Task: estimate the hybrid DFT (HSE06) result for Ti$_2$MoCo$_6$Ni$_3$ (R3m, #160).
Answer: cell volume per atom 11 A^3/atom

Task: estimate the CHGNet 0.3.0 (machine-learned potential) result for FeNi$_2$Au (R$\bar{3}$m, #166) (+1.5% isotropic strain within the (0001) plane).
Answer: cell volume per atom 13 A^3/atom

Task: estimate the DFT-PBEsol result for Cr2GaC MAX phase (P63/mmc) (+3% uniaxial strain along [0001]).
Answer: DOS near E$_F$ (about ±0.2 eV) 0.814 states/eV per atom, E$_{strained}$ − E$_{unstrained}$ 8.181 meV per atom and σ (uniaxial, tension positive) 8.247 GPa

Q: What does GFN1-xTB (tight binding) give for 2H-WSe$_2$ (under +3.38% shear between [1$\bar{1}$00] and [11$\bar{2}$0]) (remark: doubtful)?
A: The CBM effective mass is 0.60 m₀.

Task: estimate the MACE-MPA-0 (machine-learned potential) result for SrLaRu2Ge2 (P4mm) (remark: without LO-TO splitting).
Answer: highest Γ-point phonon frequency 219 1/cm

Task: estimate the DFT (r2SCAN) result for Cu4Al (P213) (+3% biaxial strain in the (001) plane, other dimensions held).
Answer: average in-plane stress (tensile positive) 8.056 GPa

Q: What does DFT (LDA) give for AlB$_4$N$_5$ (I$\bar{4}$m2, #119) (ε$_{biax}$ = -1.5% in the (100) plane, all other strains zero)?
A: The CBM effective mass is 0.51 m₀.

In the lab, SnSe (orthorhombic GeS type, Pnma) shows a band gap of 0.9 eV.
Task: estimate the rev-vdW-DF2 result for β-SnSe (Cmcm, #63).
Answer: computed band-gap energy 0.2 eV

Task: estimate the DFT (r2SCAN) result for W$_2$RuCo$_5$ (Amm2, #38) (uniaxial strain ε = -1.5% along [010]).
Answer: cell volume per atom 12 A^3/atom

Task: estimate the hybrid DFT (HSE06) result for In$_3$AsSb$_2$ (Cm, #8) (uniaxial strain ε = +0.8% along [010]).
Answer: computed band-gap energy 0.0 eV

Q: What does PBEsol+DMFT give for Sr$_2$Fe$_2$BiPN (Cm, #8)?
A: The maximum dynamically screened moment of a d shell in the paramagnetic state is 0.746 μ_B, the largest instantaneous d-shell moment m$_{inst}$ is 1.970 μ_B and the quasiparticle mass enhancement is 1.702.

Q: What does rSCAN give for Mg$_2$Ni$_2$Si$_3$ (C2/m, #12)?
A: The computed band-gap energy is 0.0 eV.

Q: What does DFT-PBEsol give for Y$_2$Co$_2$CIn$_2$ (C2/m, #12)?
A: The DOS near E$_F$ (about ±0.2 eV) is 0.642 states/eV per atom.

Q: What does MS2 give for Ba$_2$SbTaO$_6$ (C2/m, #12) (remark: doubtful)?
A: The directionally averaged hole effective mass (harmonic mean) is 0.327 m₀.

Task: estimate the hybrid DFT (HSE06) result for ZrMg$_2$Ga (I4/mmm, #139) (same cell size and shape as ZrIn$_2$Ga).
Answer: DOS near E$_F$ (about ±0.2 eV) 0.744 states/eV per atom and average v$_F$ 4.054 10⁵ m/s

Task: estimate the hybrid DFT (HSE06) result for Ca2ScTaO6 (P4/mmm).
Answer: computed band-gap energy 3.3 eV

Task: estimate the PBEsol+SOC result for YPt$_4$Ag (F$\bar{4}$3m, #216).
Answer: DOS near E$_F$ (about ±0.2 eV) 0.686 states/eV per atom

Q: What does optB88-vdW give for NbMo$_3$Se$_7$Te (P3m1, #156) (remark: doubtful: it includes the strain energy of another functional's geometry)?
A: The E$_f$ is -0.6 eV per atom.

Task: estimate the GLLB-SC result for Sr4AsBr5 (No. 12).
Answer: CBM effective mass 0.56 m₀

Q: What does DFT-PBEsol give for Ga$_5$Al$_3$N$_6$As$_2$ (Cm, #8)?
A: The DOS near E$_F$ (about ±0.4 eV) is 0.084 states/eV per atom.

Experiment gives unstrained AgInTe2 (I-42d) a volume of 33.02 Å³/atom (diffraction).
Q: What does DFT (r2SCAN) give for chalcopyrite AgInTe$_2$ (-0.5% isotropic strain within the (100) plane)?
A: The cell volume per atom is 34 A^3/atom.

Q: What does rVV10 give for In$_4$PbGe$_3$Te$_4$ (Pm, #6) (+2.25% isotropic strain within the (001) plane)?
A: The average in-plane stress (tensile positive) is 1.402 GPa.

Task: estimate the MACE-MPA-0 (machine-learned potential) result for Zr$_2$TiNbSi$_4$ (Pm, #6).
Answer: Voigt–Reuss–Hill shear modulus 99.01 GPa, aggregate Young's modulus Y (VRH) 246.4 GPa, isotropic Poisson ratio (VRH) 0.244, longitudinal sound velocity v$_l$ (polycrystalline) 7.291 km s⁻¹, S-wave velocity of the polycrystalline material 4.242 km s⁻¹ and Debye temperature from elastic constants 551.1 K

Task: estimate the SevenNet-l3i5 (machine-learned potential) result for Ni3Sn-type Ti$_3$In (uniaxial strain ε = +1% along [1$\bar{1}$00]).
Answer: E$_{strained}$ − E$_{unstrained}$ 0.256 meV per atom and σ (uniaxial, tension positive) 0.466 GPa